First-principles data

rhombohedral BiSbTe3 (R3m, rhombohedral), at p = 8 GPa by DFT (LDA) (remark: doubtful: it relaxed to a cell whose proportions differ from the given one's by over 8%) → volume 27.9 Å^3/atom
WMoN2 (P63/mmc), +1% uniaxial strain along [1-100] by MACE-MPA-0 (machine-learned potential) → E_strained − E_unstrained 1.698 meV atom⁻¹, uniaxial stress (tension positive) 5.442 GPa
hexagonal MgCo6Ge3Si3 (P-6m2, hexagonal), +2.4% equibiaxial strain in (0001) by DFT-PBE → volume 13.0 Å^3/atom
hexagonal ordered InTe0.5Se0.5 (P-6m2, hexagonal) by rSCAN (remark: doubtful: it includes the strain energy of another functional's geometry) → formation enthalpy -0.55 eV atom⁻¹
trigonal Sr3Hf2ZrO9 (P-3m1, trigonal) by DFT-PBEsol → electron band mass 0.48 m_0
tetragonal Hf2Au (I4/mmm, tetragonal), +1.5% equibiaxial strain in (001) by DFT-PBE → volume 20.8 Å^3/atom [lab value: unstrained Hf2Au (I4/mmm): volume 20.19 Å³/atom (diffraction)]
rhombohedral RbLuSe2 (R-3m, rhombohedral), shear strain of +4.5% between the [11-20] and [1-100] directions by HSE06@PBE → computed direct band gap 3.306 eV
sulvanite copper niobium sulfide by DFT-PBEsol → frequency of the lowest Γ-point optical mode (negative values denote imaginary frequencies) 90.72 cm⁻¹, one-third of the trace of the high-frequency dielectric tensor 6.806, isotropically averaged refractive index n(λ → ∞) 2.609, birefringence (n_e − n_o) 0.000
Lu2CH2 (I-4m2) by DFT-r2SCAN → volume 19.8 Å^3/atom
trigonal ordered NbMoSe2.5Te1.5 (P3m1, trigonal) by PBE+D3(BJ) → volume 22.1 Å^3/atom
tetragonal ordered Sn0.25Si0.25Ge0.5 (P-4m2, tetragonal) by DFT-HSE06 → computed electronic band gap 0.50 eV
orthorhombic iridium monosilicide by DFT-PBE (remark: doubtful: it includes the strain energy of another functional's geometry) → formation enthalpy -0.67 eV atom⁻¹ [lab value: formation enthalpy -134 kJ/mol (298 K)]
cubic Ti2CrPt (Fm-3m, cubic) by LDA (VWN) (remark: doubtful) → N(E) within ~0.2 eV of E_F 0.338 states/eV per atom
cubic CaCo2S4 (Fd-3m, cubic) by DFT-r2SCAN → formation enthalpy -0.82 eV atom⁻¹
wurtzite zinc sulfide (P6_3mc, hexagonal), +2.4% equibiaxial strain in (0001) by MACE-MPA-0 (machine-learned potential) → E_strained − E_unstrained 10.04 meV atom⁻¹, half-trace of the in-plane stress tensor (compression negative) 3.170 GPa
HfSi3O8 (C222) by DFT-PBEsol → static dielectric constant ε_0 14.9
orthorhombic ordered Zr0.25Ti0.75N (Cmmm, orthorhombic), +0.8% equibiaxial strain in (001) by DFT-PBE → volume 10.4 Å^3/atom
monoclinic TiTaNb3Ru5 (Pm, monoclinic) by DFT-PBEsol → N(E) within ~0.2 eV of E_F 0.562 states/eV per atom
cubic nickel (Ni) (Im-3m, cubic), at p = 4.5 GPa by WC → N(E) within ~0.2 eV of E_F 1.778 states/eV per atom, average Fermi velocity 2.630 10⁵ m/s, spin polarisation of the electronic states near the Fermi level -47.61 %, highest spin moment of any atom 0.515 Bohr magnetons, enthalpy referenced to the hcp (A3) phase 75.62 meV atom⁻¹ [lab value: Ni (fcc, Fm-3m) at ambient pressure: ordered moment 0.6 μB (for Ni, 0 K, neutron diffraction)]
Sr2ZrSnO6 (C2/m) by SevenNet-0 (machine-learned potential) → Hill-averaged shear modulus G_H 72.88 GPa, modulus of elasticity (Hill average) 187.5 GPa
ZrSnSe4, 2D form, uniaxial Δa/a_0 = +0.5%, with a the shortest lattice vector by DFT-PBEsol → in-plane transverse strain -0.236 %
orthorhombic ordered Ge0.5Si0.5O2 (Cmmm, orthorhombic), -0.8% equibiaxial strain in (001) by SevenNet-l3i5 (machine-learned potential) → E_strained − E_unstrained 1.493 meV atom⁻¹, half-trace of the in-plane stress tensor (compression negative) -3.463 GPa
NaCl-type lanthanum arsenide by PBE+D3(BJ) (remark: doubtful) → N(E) within ~0.2 eV of E_F 0.117 states/eV per atom
hexagonal LaIr3Si2 (P6/mmm, hexagonal), at p = 2.5 GPa by DFT-PBEsol → N(E) within ~0.2 eV of E_F 0.248 states/eV per atom
Ga3P2As (P-4m2) by GLLB-SC → computed electronic band gap 2.16 eV
triclinic Li4TeO5 (P-1, triclinic), -4.5% equibiaxial strain in (010) by DFT-PBEsol → directionally averaged hole effective mass (harmonic mean) 1.780 m_0, E_strained − E_unstrained 24.66 meV atom⁻¹, half-trace of the in-plane stress tensor (compression negative) -9.616 GPa
KYTi2O6 (Amm2) by DFT-PBEsol → computed direct band gap 2.736 eV
HfSnO4 (P-4m2) by MACE-MPA-0 (machine-learned potential) → formation enthalpy -2.65 eV atom⁻¹
zinc blende boron phosphide (F-43m, cubic), +0.8% equibiaxial strain in (001) by GW (G₀W₀@PBE) → computed direct band gap 4.133 eV [lab value: BP (F-43m): smallest direct gap 4.25 eV (film, photo- and electroreflectance)]
cubic LuNiBi (F-43m, cubic), keeping the LuNiSb lattice by DFT (LDA) → highest spin moment of any atom 0.000 Bohr magnetons
monoclinic CaLa2TiO6 (P2_1/c, monoclinic), uniaxial strain ∥ [010]: -0.75% by DFT-PBEsol (remark: doubtful: the differences between the cells may be largely numerical noise or rounding) → electron band mass 1.66 m_0
rhombohedral PbCdSe2 (R-3m, rhombohedral) by DFT-PBE (remark: doubtful) → one-third of the trace of the high-frequency dielectric tensor 15.47, isotropically averaged refractive index n(λ → ∞) 3.933